Experiment gives CaAg (Cmcm) a formation enthalpy of -56 kJ/mol, or -0.2902 eV/atom (alpha-TlI type, solution calorimetry). With optB86b-vdW, we obtain for orthorhombic CaAg [Cmcm] an enthalpy of formation of -0.35 eV/atom. With PBEsol, we obtain for monoclinic GaAlTe3 [Cc] (temperature: 300) a lattice thermal conductivity κ_l parallel to c at room temperature from Boltzmann transport calculations with the PBEsol functional of 2.84 W/(m·K). As measured, GeS (orthorhombic) has a band gap of 1.6 eV (indirect). With r2SCAN+rVV10, we obtain for orthorhombic GeS [Cmcm] a calculated energy band gap of 0.51 eV. Calculations on tetragonal MgIn2GeN4 [I-42m] with r2SCAN yield a lattice thermal conductivity along the a axis at room temperature from the Boltzmann transport equation with r2SCAN of 63.94 W/(m·K), a component of the lattice thermal conductivity tensor along b at room temperature (DFT-r2SCAN, BTE) of 63.94 W/(m·K), a c-axis κ_lat at room temperature from first-principles Boltzmann transport (r²SCAN) of 59.05 W/(m·K), a κ-weighted median phonon MFP (r2SCAN, BTE, 300 K) of 290.4 nm, an average lattice thermal conductivity κ_L at room temperature without isotope scattering (Boltzmann transport equation, r2SCAN) of 64.76 W/(m·K) and a τ_4ph⁻¹/τ_tot⁻¹ for heat-carrying modes (r2SCAN-BTE, T = 300 K) of 3.9 %. With r2SCAN, we obtain for YCu4Hg [F-43m] an atomic volume of 15.2 Å3/atom. Calculations on monoclinic CuCdAlTe3 [Cm] with HSE06 yield a calculated minimum direct energy gap of 1.52 eV. Calculations on chalcopyrite MgGeP2 with PBEsol, with HSE06's band energies yield a μ(m*_DOS/m_0)^(3/2) for holes of 91 cm2/V·s and a μ_h ⊥ c (tetragonal, trigonal or hexagonal) of 250 cm2/V·s. With HSE06+D3, we obtain for rhombohedral HgZnS2 [R3m] (remark: without LO-TO splitting) a highest optical phonon frequency at Γ of 343 1/cm.